Calculated properties

beta′-AgZn (Pm-3m) by MS2 → D(E) averaged from about 0.2 eV below to about 0.2 eV above EF 0.235 states/eV per atom, mean Fermi velocity ⟨vF⟩ 15.09 10⁵ m/s
monoclinic titanium vanadium oxide Ti3VO8 (C2/m), +0.75% biaxial strain in the (100) plane by GGA-PBEsol → volume 10.2 A^3/atom
tetragonal zirconium titanium oxide ZrTi3O8 (I-42m), on the lattice of Hf3ZrO8 by GGA-PBEsol → mean NN distance 1.938 Å, average of the 4 shortest interatomic distances from the Ti site 1.935 Å
elemental silver by GFN1-xTB (tight binding) → bulk modulus B 113 GPa; vs experimental value: bulk modulus = 100 GPa (fcc)
trigonal Si3Ge2Sn (P3m1), +1.2% biaxial strain in the (0001) plane by GFN1-xTB (tight binding) → volume 24.6 A^3/atom
tetragonal ruthenium nickel silicide RuNi3Si8 (P4/mmm) by SevenNet-l3i5 (machine-learned potential) → softest optical mode frequency at q = 0 (negative if unstable) 81.49 cm^-1
monoclinic Pd2GeSi (P21/m), +1.5% shear strain between [001] and [100] by r²SCAN → D(E) averaged from about 0.2 eV below to about 0.2 eV above EF 0.277 states/eV per atom, strain energy per atom 0.999 meV per atom, shear stress 1.391 GPa
Mn2Sb2Te5 (P-3m1), +3% shear strain between [1-100] and [0001] by r²SCAN → net spin moment 1.11 Bohr magnetons per atom
ThCr2Si2-type Ba-122, -1.5% biaxial strain in the (110) plane by MACE-MPA-0 (machine-learned potential) → volume 19.3 A^3/atom; vs experimental value: unstrained BaFe2As2 (I4/mmm): volume = 20.43 Å³/atom (293 K, diffraction)
CrPdOSe (Pm), -1.5% uniaxial strain along [100] by PET-OMat-S (machine-learned potential) (remark: doubtful: it relaxed to a cell whose proportions differ from the given one's by over 8%) → strain energy per atom 1.818 meV per atom, uniaxial tensile stress (negative in compression) -1.534 GPa
trigonal hafnium tungsten aluminum carbide Hf2W2AlC3 (P-3m1), +3% biaxial strain in the (0001) plane by r²SCAN → lattice strain perpendicular to the (0001) planes -2.007 %
tetragonal barium aluminum titanium oxide BaAl2TiO6 (P4/mmm) by GGA-PBE → computed energy band gap 0.39 eV
rhombohedral magnesium cadmium sulfide MgCdS2 (R-3m), -0.75% biaxial strain in the (0001) plane by GGA-PBEsol → computed direct band gap 1.480 eV
orthorhombic RbCeOSe (Pmm2), +2.4% biaxial strain in the (001) plane by SevenNet-l3i5 (machine-learned potential) → volume 34.2 A^3/atom
hexagonal intermetallic HfMn6Sn6 (P6/mmm), +0.75% uniaxial strain along [0001] by GGA-PBEsol → volume 16.7 A^3/atom
triclinic aluminum tin oxide Al2SnO5 (P-1), +0.8% biaxial strain in the (001) plane by GGA-PBE → first-shell O bond distance (max.) 2.029 Å, lattice strain perpendicular to the (001) planes -0.668 %
trigonal niobium molybdenum nitride NbMoN2 (P3m1) by SevenNet-l3i5 (machine-learned potential) → elastic constant C44 100.2 GPa, νH 0.338, longitudinal wave velocity of the polycrystalline aggregate 7.528 km/s, aggregate shear-wave velocity VS 3.724 km/s, ΘD (elastic) 564.8 K
Hf3Nb2Cr3N8 (Pm), +4.5% biaxial strain in the (100) plane, other dimensions held by CHGNet 0.3.0 (machine-learned potential) → strain energy per atom 46.33 meV per atom, average of the two in-plane principal stresses (tension taken as positive) 14.78 GPa
Ba3MgNb2O9 (P-3m1), at 10 GPa by GLLB-SC → conduction-band effective mass 0.87 m₀
hexagonal strontium gold arsenide SrAuAs (P63/mmc), -1.5% biaxial strain in the (10-10) plane by GGA-PBE (remark: without LO-TO splitting) → maximum zone-center phonon frequency (no LO-TO splitting) 159 cm^-1
rhombohedral indium gallium aluminum phosphide In3GaAl3P7 (R3m) by GFN1-xTB (tight binding) → Hill shear modulus 29.34 GPa, Young's modulus (Voigt–Reuss–Hill average) 77.13 GPa, elastic constant C11 109.7 GPa, elastic constant C12 50.67 GPa, elastic constant C13 43.32 GPa, elastic constant C33 130.4 GPa
Ta (Im-3m) by GGA-PBE → volume 18.3 A^3/atom; vs experimental value: volume = 18.06 Å³/atom (diffraction)
alpha-Ti (P63/mmc), -1.6% biaxial strain in the (10-10) plane by PET-MAD-S 1.6 (machine-learned potential) → volume 17.2 A^3/atom; vs experimental value: unstrained Ti (P63/mmc): volume = 17.64 Å³/atom (diffraction)
hexagonal B2NP (P-6m2) by rVV10 → D_calc 2.172 g/cm3, mean NN distance 1.692 Å, unit cell dimension a 2.931 Å, length of lattice vector c 6.845 Å, average of the 3 shortest interatomic distances from the B site 1.692 Å